First-principles data

At the a learned potential, on a structure that the potential relaxed and DFT didn't level, tetragonal K₈Ni₅F₂₆ in I4/m shows a mean atomic volume of the structure optimised with a machine-learned potential and not with DFT of 18.22 Å³/atom, a MLIP formation energy (MLIP-relaxed structure, no DFT relaxation) of -2.264 eV/atom and an energy relative to competing phases from a machine-learning potential, on a geometry optimized with the potential but not with DFT of 84 meV per atom. According to HSE06, cubic HeFe₂F₆ in Fm3̄m has a maximum magnetic moment on an individual atom of 4.12 μ_B, a saturation magnetization of 0.00 T and an energy by which FM order is favored over the best competing order of -155 meV per magnetic atom. According to r2SCAN+U, Mn2WF7 in C2/m has a heat of formation of -2.71 eV/atom. At the r2SCAN, of the electrons alone level, orthorhombic RaSrHf₂O₆ in Pmma shows a RI of 2.061 and a birefringence magnitude of 0.009. At the r2SCAN+rVV10 level, orthorhombic CsCoO₂ in Cmce shows a maximal altermagnetic spin-splitting energy of 0.01 eV, a mean altermagnetic spin-splitting energy ⟨ΔE⟩ of 0.002 eV and an energy by which the lowest altermagnetic ordering is favored over its best non-AM competitor of 0.0 meV per magnetic atom. According to r2SCAN, tetragonal Cu₃O₂ in I4̄2d has a maximum magnetic moment on an individual atom of 0.42 μ_B, a saturation magnetization of 0.00 T and an energy by which FM order is favored over the best competing order of -36 meV per magnetic atom. At the PBE level, trigonal Ac₂GeCl₂ in P3̄m1 shows a heat of formation of -1.70 eV/atom. According to r2SCAN+U, rhombohedral AlCrF₆ in R3̄ has a density ρ of 3.58 g/cc and an energy relative to competing phases of 6 meV per atom. At the r2SCAN+rVV10 level, CuAlCl4 in I-4 shows a theoretical band-gap energy of 3.21 eV. When CuAlCl4 (P-42c) is measured, the optical gap is 4.39 eV (powder, diffuse reflectance). At the PBE level, Tm2Pt4CdIn in P4/mmm (remark: 4f levels left out) shows a theoretical band-gap energy of 0.00 eV. At the r2SCAN level, trigonal MnCo₂Ge₂ in P3̄m1 shows a total magnetic moment per atom of 0.00 μ_B/atom. At the PBE0 level, RbLu(CO3)2 in P21/m shows a heat of formation of -2.19 eV/atom. According to r2SCAN+D4, N3S4Cl in P21/m has a density ρ of 2.07 g/cc and an energy relative to competing phases of 412 meV per atom. According to PBE, Pb2(BF4)F3 in Fdd2 (no spin) has an average volume per atom of 18.9 Å³/atom. According to r2SCAN+rVV10 with independent particles and G0W0's gap, AlSeCl in Pnnm (gap: G0W0, wavelength: 589, thickness: 500) has a spread of the absorption onset energy E_onset between polarisations of 0.07 eV, an absorption coefficient at 589 nm of 0.00 per μm, an electronic contribution to the relative permittivity at the independent-particle level of 3.70 and an Abbe coefficient of 35.0. At the r2SCAN+rVV10 level, Bi2Ge2Se5 in P-3m1 shows a density ρ of 6.83 g/cc, an energy relative to competing phases of 41 meV per atom and a cohesive energy of the solid of 3.28 eV/atom.